First-principles data

r2SCAN+rVV10 run on 2H-WSSe (space group P63mc) finished: volume per atom = 19 Å3/atom
MACE-MPA-0 (machine-learned potential) run on trigonal ordered Hg₀.₂₅Cd₀.₇₅S₀.₇₅Se₀.₂₅ (space group No. 156) finished: volume per atom = 27 Å3/atom
LDA run on trigonal MoSeTe (space group No. 156), P3m1 order with 7% unlike pairs finished: volume per atom = 22 Å3/atom
PBE run on orthorhombic MnPtTe₂ (space group No. 44) finished: DOS within ~0.2 eV of EF = 0.545 states/eV per atom, spin polarization ratio near the Fermi energy = -4.35 %, highest spin moment of any atom = 3.767 μB
SevenNet-l3i5 (machine-learned potential) run on hcp Mn (space group P63/mmc) finished: volume per atom = 11 Å3/atom [experimental value: Mn (I-43m): volume = 12.20 Å³/atom (diffraction)]
WC run on orthorhombic ordered Hf₀.₇₅Zr₀.₂₅N (space group No. 65), +1.5% uniaxial strain along [001] finished: DOS within ~0.2 eV of EF = 0.311 states/eV per atom
HSE06@PBE run on BiSb₅Se₉, ultrathin sheet, +2.4% uniaxial strain in its plane, at right angles to a shortest lattice vector, other dimensions held finished: calculated min. direct gap = 1.224 eV
PBEsol run on cubic HfNi₄Sn (space group No. 216) finished: volume per atom = 13 Å3/atom
PBEsol run on tetragonal dizirconium silicide (space group No. 140), +4.5% biaxial strain in the (001) plane, other dimensions held finished: calculated band-gap energy = 0.0 eV [experimental value: unstrained Zr2Si (tetragonal, I4/mcm): band gap = 0 eV (metallic, no gap)]
PBE run on L11 CoPt (space group No. 166) finished: ρ = 15.50 g/cm3, average nearest-neighbor distance = 2.659 Å, unit-cell edge length a = 2.701 Å, lattice constant c = 12.92 Å, minimum Pt–neighbor distance d_min = 2.659 Å [experimental value: CoPt (P4/mmm): density = 15.5 g/cm³ (equiatomic permanent-magnet alloy)]
PBE run on L12 Ni₃Mn finished: net magnetization = 1.2 μ_B/atom [experimental value: saturation moment per atom = 1.015 μB (ordered, annealed 3 weeks at 470 C, extrapolated to infinite field and 0 K, specific magnetization)]
PBEsol run on Sr2HfSnO6 (space group P4/mmm) finished: electron effective mass m* = 0.32 m_0
PBE run on trigonal Hg₃SeTe₂ (space group No. 156), on the lattice of Cd3SeTe2 finished: average nearest-neighbor distance = 2.775 Å, Hg-site bond length averaged over the 4 nearest neighbours = 2.807 Å
PBEsol run on trigonal SrMg₂Bi₂ (space group No. 164) finished: C33 = 60.67 GPa, C44 = 25.93 GPa, polycrystalline Poisson's ratio ν (Hill average) = 0.234, polycrystalline longitudinal elastic wave velocity vl = 3.400 km/s, aggregate shear-wave velocity VS = 2.003 km/s, elastic-constant Debye temperature TD = 209.6 K
PBE run on Pt3NiGe2Si2 (space group Pm), +1.2% uniaxial strain along [010] finished: volume per atom = 15 Å3/atom
PBE run on orthorhombic KLaTi₂O₆ (space group No. 25) finished: maximum distance from Ti to its first-shell neighbors = 2.166 Å
rev-vdW-DF2 run on CaZrCo10 (space group P6/mmm) finished: volume per atom = 13 Å3/atom
PBE run on cubic magnesium oxide (space group No. 225), +3% biaxial strain in the (001) plane finished: harmonic average of the effective mass of holes over crystal directions = 0.821 m_0, strain energy = 14.21 meV atom⁻¹, avg. in-plane stress (+ = tension) = 7.379 GPa
revPBE run on orthorhombic ordered Ta₀.₅Nb₀.₅N (space group No. 25) finished: DOS within ~0.2 eV of EF = 0.055 states/eV per atom
rev-vdW-DF2 run on tetragonal Zn₂Ge₃Pb₃O₈ (space group No. 99) (remark: doubtful: the gap is so narrow that the bands may be inverted) finished: electron effective mass m* = 0.59 m_0
PBEsol run on monoclinic NbVO₅ (space group No. 8), at 16 GPa finished: volume per atom = 12 Å3/atom
PBE run on rhombohedral ordered Sn₀.₂₅Si₀.₂₅Ge₀.₅ (space group No. 160) (remark: doubtful) finished: DOS within ~0.2 eV of EF = 0.049 states/eV per atom
PBE+D3(BJ) run on rhombohedral Li₂Cl₃ (space group No. 167) (remark: doubtful: it includes the strain energy of another functional's geometry) finished: heat of formation = -1.4 eV/atom
LDA run on Zn8S7Se (space group P3m1), +2% uniaxial strain along [0001] finished: volume per atom = 19 Å3/atom